First-principles data

DFT (r2SCAN) run on Al3Rh2Ti (P4/mmm) finished: a-axis lattice constant = 2.942 Å, cell parameter along the c axis = 9.837 Å, density ρ = 6.525 g cm⁻³, mean nearest-neighbour distance = 2.611 Å, average nearest-neighbor distance around Ti (CN = 12) = 2.859 Å
SevenNet-l3i5 (machine-learned potential) run on Ag3Zr6TiHf2 (Cmmm), +3% biaxial strain in the (001) plane finished: strain-induced change in total energy = 3.892 meV/atom, ⟨σ∥⟩ (tension positive) = 0.883 GPa
DFT (LDA) run on TiNbCr4 (F-43m) finished: formation energy from the elements = -0.1 eV per atom
revM06 run on TlLiC (F-43m) finished: theoretical Eg (direct) = 0.670 eV
DFT (r2SCAN) run on GaIn3N4 (I-42m) finished: volume = 14 Å³/atom
DFT-PBEsol run on AgCuCl2 (P-4m2) finished: a-axis lattice constant = 3.800 Å, cell parameter along the c axis = 5.974 Å, density ρ = 4.663 g cm⁻³, mean nearest-neighbour distance = 2.357 Å, average nearest-neighbor distance around Cu (CN = 4) = 2.291 Å
DD-RSH-CAM run on HgCdC4N4S4 (I-4) finished: theoretical Eg (direct) = 5.138 eV [measured: band gap 3.27 eV]
vdW-DF-cx run on Al6N2P2SbAs (P1) (remark: doubtful: it includes the strain energy of another functional's geometry) finished: formation energy from the elements = -0.6 eV per atom
DFT-PBEsol run on Ta2CN (Cmc2_1) finished: formation energy from the elements = -0.8 eV per atom
PET-OMAD-S (machine-learned potential) run on AlB2-type YB2 finished: elastic constant C44 = 153.9 GPa, ν_VRH = 0.152, longitudinal wave velocity of the polycrystalline aggregate = 8.107 km s⁻¹, shear sound speed (polycrystalline) = 5.194 km s⁻¹, elastic Debye temperature θD = 745.6 K
DFT-PBEsol run on Cu2Sr2SiGe (P-6m2) finished: formation energy from the elements = -0.4 eV per atom
AM05 run on CsNaLiTaS4 (I-4), at 1 GPa finished: theoretical Eg (direct) = 2.595 eV
DFT (r2SCAN) run on HgMg3S4 (P-43m) finished: a-axis lattice constant = 5.724 Å, density ρ = 3.558 g cm⁻³, mean nearest-neighbour distance = 2.465 Å, smallest first-neighbour distance of sulfur = 2.451 Å, longest S bond length in the first coordination shell = 2.565 Å
DFT (r2SCAN) run on NbCuO3 (C2/m), -3% biaxial strain in the (100) plane (remark: without LO-TO splitting) finished: maximum zone-center phonon frequency (no LO-TO splitting) = 881 1/cm
DFT-PBEsol run on PbIn2Cl6 (R3) (remark: without LO-TO splitting) finished: maximum zone-center phonon frequency (no LO-TO splitting) = 268 1/cm
hybrid DFT (HSE06) run on Zn2Rh3Sb (P-3m1) finished: theoretical energy band gap = 0.0 eV
DFT-PBEsol run on SnPb2SSe2 (P-3m1) finished: formation energy from the elements = -0.5 eV per atom
DFT-PBEsol run on SnCdAgNaS4 (I-4), on the lattice of NaAgZnSnS4 finished: theoretical Eg (direct) = 0.986 eV
MACE-MPA-0+D3(BJ) (machine-learned potential) run on Ga4In3P6As (R3m) (remark: without LO-TO splitting) finished: maximum zone-center phonon frequency (no LO-TO splitting) = 367 1/cm
DFT (r2SCAN) run on Cu2LaSrSb2 (P-3m1) finished: electron-phonon resistivity at 300 K = 89 μΩ-cm
hybrid DFT (HSE06) run on GaIn4P3As2 (R3m), -1.5% uniaxial strain along [11-20] finished: theoretical energy band gap = 0.7 eV
DFT-PBEsol run on Al2GaBP4 (R3m) finished: volume = 18 Å³/atom
hybrid DFT (HSE06) run on Ir4YCa (F-43m), +1% biaxial strain in the (001) plane finished: near-Fermi-level density of states (DOS, window half-width ≈ 0.2 eV) = 0.679 states/eV per atom, strain-induced change in total energy = 2.941 meV/atom, ⟨σ∥⟩ (tension positive) = 2.669 GPa
MACE-MPA-0 (machine-learned potential) run on HfGa2MgO6 (R3) finished: volume = 11 Å³/atom